Calculated properties

With SOGGA11, we obtain for LuFe2O4 (space group R-3m, No. 166) a volume of 13 A^3/atom. Measurements on LuFe2O4 (R-3m) find a volume of 12.34 Å³/atom (diffraction).

Calculations on SrCaLa2Ag2S6 (space group Pm, No. 6) with DFT (PBEsol) yield a volume of 24 A^3/atom.

With DFT (PBEsol), we obtain for CoPd2 (space group Immm) (spins parallel) a total magnetic moment per atom of 0.9 Bohr magnetons per atom.

With HSE06+D3, we obtain for SiH3F (fluorosilane) (space group P2_1/c, No. 14) (under +0.75% shear between [001] and [010]) a conduction-band effective mass of 0.98 m_0.

Calculations on IrCu (space group Pm-3m, No. 221) with MS-B86bl yield a N(E) within ~0.2 eV of E_F of 1.383 states/eV per atom, an average Fermi velocity of 3.514 10⁵ m/s, a spin polarization near E_F of -1.43 % and a highest spin moment of any atom of 0.487 μB.

Calculations on Hg2SnSTeSe (space group Cmcm, No. 63) with WC yield a N(E) within ~0.4 eV of E_F of 0.358 states/eV per atom.

Calculations on Cs2AuBi (space group Cmcm) with DFT (PBEsol) yield a m_h* (harmonic average over directions) of 1.119 m_0.

With rMS-RPBEl, we obtain for Fe (space group Fm-3m) (+1.5% uniaxial strain along [111]) (remark: doubtful) a highest spin moment of any atom of 2.681 μB, an E(ε) − E(0) of -5.837 meV atom⁻¹ and a uniaxial tensile stress (negative in compression) of 3.420 GPa. As measured, unstrained Fe (fcc, Fm-3m) has an ordered moment of 0.7 μB (for Fe, metastable fcc phase).

Calculations on MgPbSSe (space group P-6m2, No. 187) (ε_biax = +1.6% in the (0001) plane, all other strains zero) with GW (G₀W₀@PBE) yield a calculated band gap of 1.2 eV.

With MS1, we obtain for NbV2Ge (space group Ama2, No. 40) (in the unit cell of NbV2Si) a calculated band gap of 0.0 eV.

With r²SCAN-L, we obtain for NiAuSn6 (space group R-3, No. 148) (remark: doubtful: it includes the strain energy of another functional's geometry) a formation enthalpy of 0.0 eV/atom.

Calculations on Rb2CoF4 (space group I4/mmm) (spins alternating (101) planes) with DFT (PBEsol) yield a total magnetic moment per atom of 0.0 Bohr magnetons per atom.

Calculations on Au2Co2TeO6 (space group C2/m) (+4.5% biaxial strain in the (010) plane) with MS2 yield a total magnetic moment per atom of 0.5 Bohr magnetons per atom.

Calculations on AgIrCu2Al2 (space group Fmm2, No. 42) with PET-OMat-S (machine-learned potential) yield a formation enthalpy of 0.0 eV/atom.

With HSE06+D3, we obtain for C16H16N2S4 (space group P-1, No. 2) (pressure: 4 GPa) a length of lattice vector a of 5.825 Å, a unit-cell edge length b of 7.170 Å, a lattice constant c of 8.881 Å, a ρ_calc of 1.783 g/cc, a mean nearest-neighbour distance of 1.195 Å and a shortest S–X distance (X in the first shell) of 1.631 Å.

Calculations on ZnMoN2 (space group P63mc) with SCAN yield a volume of 10 A^3/atom.

With HSE06+D3(BJ), we obtain for C10H12Br2CuN4O2 (space group P-1, No. 2) (pressure: 1 GPa) a volume of 10 A^3/atom. In experiments on C10H12Br2CuN4O2 (P-1) at ambient pressure, the volume is 10.84 Å³/atom (123 K, diffraction).

With r²SCAN+rVV10, we obtain for CSe2 (carbon diselenide) (space group P4_2/mnm, No. 136) (pressure: 2 GPa) a length of lattice vector a of 5.123 Å, a lattice constant c of 5.717 Å, a ρ_calc of 3.762 g/cc, a mean nearest-neighbour distance of 1.687 Å and a mean first-shell distance at the Se site of 1.687 Å.

Calculations on LaPtSbO6 (space group P-31m, No. 162) with r2SCAN meta-GGA yield a volume of 14 A^3/atom.

Calculations on La2PdCuO6 (space group R-3) with DFT (PBEsol) yield a formation enthalpy of -2.0 eV/atom.

With HSE06 hybrid DFT, we obtain for Cs2NaNF6 (space group Fm-3m, No. 225) (pressure: 9 GPa) a volume of 14 A^3/atom.

Calculations on MgZnSn2P4O16 (space group C2/m, No. 12) (biaxial ε_∥ = -1.5%, (001) plane) with DFT (PBEsol) yield a m_h* (harmonic average over directions) of 1.865 m_0, an E(ε) − E(0) of 5.085 meV atom⁻¹ and an average in-plane normal stress (+ tensile, − compressive) of -4.378 GPa.

Calculations on BaSr2ZnSb2O (space group I4mm, No. 107) with v2-sregTM yield a N(E) within ~0.2 eV of E_F of 0.366 states/eV per atom.

With r2SCAN meta-GGA, we obtain for Ag5Pd5Sn2 (space group Pmmm, No. 47) (Pmmm configuration, 33% heteroatomic pairs) a formation enthalpy of -0.2 eV/atom.